Within DFT-PBE, MnS in R-3m is found to have a largest atomic spin magnetic moment of 3.957 Bohr magnetons. In the lab, MnS (Fm-3m) shows an ordered moment of 4.54 μB (powder, for Mn, 4.2 K, neutron diffraction).